At the revPBE level, Hf3Se8Zr (C2/m) (-1% biaxial strain in the (100) plane) shows a calculated band gap E_g of 0.31 eV.
At the r2SCAN level, BaRu2As2 (I4/mmm) (at 20 GPa) shows a calculated band gap E_g of 0.00 eV.
According to PBEsol, TiSiC2 (P3m1) (-2.4% uniaxial strain along [11-20]) has a calculated band gap E_g of 0.60 eV.
According to PBEsol, Sr2TiZrO6 (P4/mmm) has a calculated band gap E_g of 1.84 eV.
According to HSE06, Au7InO4 (C2/m) has a calculated band gap E_g of 1.33 eV.
At the optB86b-vdW level, Sn2Te3Zn (P-3m1) shows a calculated band gap E_g of 0.00 eV.
At the HSEsol level, AsGa2P (P2_13) shows a calculated band gap E_g of 0.32 eV. When AsGa2P (alloy, F-43m) is measured, the band gap is 2.0 eV (300 K).
At the HSE06@PBE level, GeN4SiSn (P2_1/m) (-2% biaxial strain in the (001) plane) shows a calculated band gap E_g of 3.36 eV.
According to rev-vdW-DF2, Ge2SbScTe5 (P3m1) (+1.5% biaxial strain in the (0001) plane, other dimensions held) has a calculated band gap E_g of 0.42 eV.
At the PBEsol level, SSeZn2 (P3m1) shows a calculated band gap E_g of 1.46 eV.
According to HSEsol, BN (boron nitride) (F-43m) (-2.4% biaxial strain in the (001) plane, other dimensions held) has a calculated band gap E_g of 5.51 eV. In the lab, unstrained BN (zincblende, F-43m) shows a band gap of 6.4 eV (300 K, indirect).
According to GW (G0W0@PBE), TiSiO4 (titanium orthosilicate) (F-43m) has a calculated band gap E_g of 7.10 eV.